Compound; Space group; System; expt.; Method; Remark; Result
InZnRhZr; F-43m, no. 216; (110) surface plane, 9.1 Å film; -; r²SCAN+SOC; -; average DOS within approximately ±0.2 eV of the Fermi level 0.667 states/eV per atom
Cr2Se2ClI; Pmm2, no. 25; two-dimensional crystal, 1 layer; -; HSEsol; -; computed bandgap energy 0.92 eV
V2TaN; C2/m, no. 12; -; -; DFT-PBEsol; -; average volume per atom 12.2 Å³ per atom
MgCd2Zn4O7; Cm; neutral Cd vacancy (site 2 of 2), 42-atom cell; -; DFT-PBEsol; -; "total spin magnetic moment of the cell 1.99 μ_B; highest spin moment of any atom 0.104 μ_B"
In3ZnCo8Mn4; Pm-3m, no. 221; -; -; DFT (LDA); -; "average DOS within approximately ±0.4 eV of the Fermi level 0.987 states/eV per atom; spin polarisation near the Fermi level 37.55 %; G_H 79.28 GPa; VRH Young's modulus 211.5 GPa; maximum zone-centre phonon frequency ω_max of the modelled cell 290.4 cm^-1; highest spin moment of any atom 3.048 μ_B"
Pb2SeTe; Pmmn, no. 59; -; PbSe0.5Te0.5 (alloy, Fm-3m): band gap = 0.3 eV (300 K, optical gap); r²SCAN0+SOC; -; "computed largest E_g near the Fermi energy 0.676 eV; computed gap between the highest occupied and lowest unoccupied levels 0.676 eV"
Pt3MnO8; R-3m, no. 166; two-dimensional crystal, 1 layer; -; GAM; not the ground state; total magnetic moment per atom 0.25 μ_B/atom
Cu2Ti; -; (10-10)-oriented film, about 7 Å thick; -; DFT-PBEsol; -; "length of lattice vector a 2.512 Å; lattice parameter b 4.195 Å; average nearest-neighbor distance 2.443 Å; thickness between the outermost atoms 6.037 Å"
SnCaF6; Fm-3m, no. 225; Si at the Sn position (Si_Sn), 1 in 4; -; DFT (r2SCAN); -; substitution energy -3.29 eV
Rh7CoW; Fmm2, no. 42; -; -; PBEsol+DMFT; -; "largest screened d-shell local moment in the paramagnetic phase 0.659 μ_B; maximum instantaneous local moment of a d shell 1.627 μ_B; ratio of the quasiparticle effective mass to the band mass 1.382"
BaSbGaS4; P21/m; neutral S vacancy (site 3 of 3), 28-atom cell, from the pure elements; -; hybrid DFT (HSE06); doubtful: it includes the strain energy of another functional's geometry; formation energy E_f 1.51 eV
Ga3InP3Sb; Pmm2, no. 25; Sn at the Sb position (Sn_Sb), 1 in 4; -; DFT-PBEsol; -; average DOS within approximately ±0.4 eV of the Fermi level 0.086 states/eV per atom
AgCuIn2Bi2; F222; -; -; r²SCAN+rVV10; -; average DOS within approximately ±0.4 eV of the Fermi level 0.359 states/eV per atom
ZrTi2Nb6; C2/m; (010) surface, 4.6 Å film; -; HSE12s; doubtful; average DOS within approximately ±0.2 eV of the Fermi level 1.040 states/eV per atom
AgSrSi; P63/mmc, no. 194; neutral C interstitial defect (C_i), 24-atom cell; -; vdW-DF3-opt2; -; average DOS within approximately ±0.4 eV of the Fermi level 0.618 states/eV per atom
rubidium aluminate; I-42d, no. 122; -; -; DFT-PBEsol; -; elastic Debye temperature θ_D 373.4 K
BiSnIn; I4mm, no. 107; (100) surface plane, 7.2 Å film; -; SOGGA; doubtful: it includes the strain energy of another functional's geometry; specific surface energy 0.46 J/m^2
Pd2Mg4Sr; P42/mnm, no. 136; Ni at the Pd position (Ni_Pd), 1 in 8; -; DFT (LDA); -; average DOS within approximately ±0.4 eV of the Fermi level 0.433 states/eV per atom
Zn2CdMgO4; Cmmm, no. 65; neutral Cd vacancy (V_Cd), 32-atom cell, from the pure elements; -; hybrid DFT (HSE06); doubtful: it includes the strain energy of another functional's geometry; formation energy E_f 5.19 eV
Al2Ta5TiC4; P3m1, no. 156; Mg at the Ti position (Mg_Ti), 1 in 4; -; HISS; -; average DOS within approximately ±0.4 eV of the Fermi level 0.203 states/eV per atom
SnCu5; Cmmm, no. 65; -; SnCu5 (phase not stated): band gap = 0 eV (metallic, no gap); hybrid DFT (HSE06); -; computed bandgap energy 0.00 eV
VHfS2TeSe; -; two-dimensional crystal; -; DFT (r2SCAN); -; computed bandgap energy 0.00 eV
Al3PAs2; P63mc, no. 186; -; -; r²SCAN+D3(BJ); -; reciprocal of the direction-averaged inverse hole effective mass 0.363 mₑ
NiCu4; I4/m, no. 87; -; -; DFT (r2SCAN); -; compression modulus 176 GPa